Calculated properties

## MgTaAu2 [P4/mmm, tetragonal]
DFT-PBEsol results
volume per atom: 17.1 Å³/atom

## Pt4CoNi [P4/mmm, tetragonal], m/n superlattice, m = 1, n = 1
EAM (force field) results
volume per atom: 13.5 Å³/atom

## Zr2Rh [I4/mmm, tetragonal]
MACE-MPA-0 (machine-learned potential) results
volume per atom: 19.4 Å³/atom

## PbSeS [P2/m, monoclinic], m/n superlattice, m = 1, n = 1
MACE-MPA-0 (machine-learned potential) results
volume per atom: 30.2 Å³/atom

## Nb2Fe [I4/mmm]
SevenNet-0 (machine-learned potential) results
remark: doubtful: it relaxed to a cell whose proportions differ from the given one's by over 8%
volume per atom: 15.7 Å³/atom

## gallium(III) phosphide [P42/mnm, tetragonal]
GFN1-xTB (tight binding) results
volume per atom: 23.7 Å³/atom
measured: GaP (F-43m): volume 20.24 Å³/atom (diffraction)

## SiGe [P21, monoclinic], m/n superlattice, m = 4, n = 4
Tersoff (force field) results
volume per atom: 20.4 Å³/atom

## indium(III) nitride [P42/mnm, tetragonal]
PET-OMat-S (machine-learned potential) results
volume per atom: 16.8 Å³/atom
measured: InN (P63mc): volume 15.39 Å³/atom (diffraction)

## Ag2AlGaS4 [P3m1, trigonal], m/n superlattice, m = 1, n = 1
DFT (r2SCAN) results
volume per atom: 18.6 Å³/atom

## NbMoN [P4/nmm, tetragonal]
DFT (r2SCAN) results
volume per atom: 12.4 Å³/atom

## TiNbNi2Cu2 [P-3m1, trigonal]
DFT (r2SCAN) results
volume per atom: 12.9 Å³/atom

## Sr4GeSi3 [Pmm2, orthorhombic]
PET-MAD-S 1.6 (machine-learned potential) results
volume per atom: 28.0 Å³/atom